DFT results

Formula & Symmetry & Case & Functional & Remark & Result & experiment \\
\hline
TlPN2 & Fd-3m & - & SCAN & doubtful: it includes the strain energy of another functional's geometry & E_f -0.12 eV atom⁻¹ & - \\
Ga2Al3P5 & #160 & - & DFT (r2SCAN) & without LO-TO splitting & maximum zone-center phonon frequency (no LO-TO splitting) 472 cm^-1 & - \\
In5Cl2Br3 & #12 & - & PET-MAD-S 1.6 (machine-learned potential) & - & bulk modulus B0 20 GPa & - \\
InGaAlN3 & P3m1 & -1% uniaxial strain along [0001] & DFT (r2SCAN) & - & energy difference ΔE with respect to the unstrained lattice 1.397 meV/atom; stress along the uniaxial loading direction (positive for tension) -3.470 GPa & - \\
Ti2ZnAl3 & #166 & - & PET-OMat-S (machine-learned potential) & - & bulk modulus B0 110 GPa & - \\
HfTiMnAu & #99 & lattice fixed to that of HfTiMnNi & WC & - & electronic DOS in a window of about ±0.2 eV centered on the Fermi energy 0.748 states/eV per atom; Fermi velocity averaged over the Fermi surface 3.603 10⁵ m/s & - \\
InAl3Bi4 & #8 & - & PET-OMAD-S (machine-learned potential) & - & cell volume per atom 33.4 A^3/atom & - \\
Ge3Si & C2/m & - & hybrid DFT (HSE06) & - & calculated energy band gap 0.98 eV & - \\
BaCu2AlS4 & I-42m & - & PBEsol+D3(BJ) & - & electronic DOS in a window of about ±0.2 eV centered on the Fermi energy 0.489 states/eV per atom & - \\
WSnMo2S8 & P-6m2 & - & r2SCAN+D3(BJ) & - & volumetric mass density 5.475 g/cc; ⟨dNN⟩ 2.446 Å; lattice constant a 3.271 Å; lattice parameter c 24.57 Å; Sn-site bond length averaged over the 6 nearest neighbours 2.505 Å & - \\
ScIn2AlN4 & #65 & under an applied pressure of 4.5 GPa & DFT (PBEsol) & - & calculated smallest direct gap 1.207 eV & - \\
YPd2Al & #194 & under an applied pressure of 12 GPa & DFT (r2SCAN) & - & calculated energy band gap 0.00 eV & - \\
CaZn2O3 & #71 & - & hybrid DFT (HSE06) & - & calculated energy band gap 2.90 eV & - \\
tetragonal lead titanate & - & - & SCAN & - & cell volume per atom 12.9 A^3/atom & volume 12.63 Å³/atom (diffraction) \\
Sc2InAlN4 & #65 & (100) plane strained biaxially by -1% & DFT (r2SCAN) & - & calculated energy band gap 1.27 eV & - \\
SrCu2 & P6/mmm & on the lattice of SrZn2 & DFT (PBEsol) & - & ρ(300 K) 9.3 μΩ·cm & - \\
CrB4 & Pnnm & - & SOGGA & - & cell volume per atom 7.2 A^3/atom & CrB4 (Immm): volume 7.48 Å³/atom (293 K, diffraction) \\
TiNiCo4 & #216 & lattice fixed to that of TiIrCo4 & DFT (PBEsol) & doubtful & lowest Γ-point phonon frequency excluding acoustic modes (imaginary reported as negative) 60.91 cm^-1 & - \\
HgGa4P4Se & #160 & (0001) plane strained biaxially by +1.5% & DD-r2SCANH+SOC & - & calculated energy band gap 1.57 eV & - \\
GaAl2N3 & #139 & under an applied pressure of 5 GPa & GLLB-SC & - & calculated energy band gap 4.67 eV & GaAl2N3 (alloy, P63mc): band gap 4.87 eV (film, optical transmittance and reflectance) \\
Ti3Au & P4/mmm & - & RPA@r2SCAN & - & E_f -0.24 eV atom⁻¹ & - \\
YIr2GeP & #107 & - & PET-OMat-S (machine-learned potential) & without LO-TO splitting & maximum zone-center phonon frequency (no LO-TO splitting) 400 cm^-1 & - \\
Hf3Au6Zn2Ga & #71 & - & r2SCAN+rVV10 & doubtful: it includes the strain energy of another functional's geometry & E_f -0.47 eV atom⁻¹ & - \\
InAl & #12 & - & HISS+SOC & doubtful: it relaxed to a cell whose proportions differ from the given one's by over 8% & cell volume per atom 21.4 A^3/atom & - \\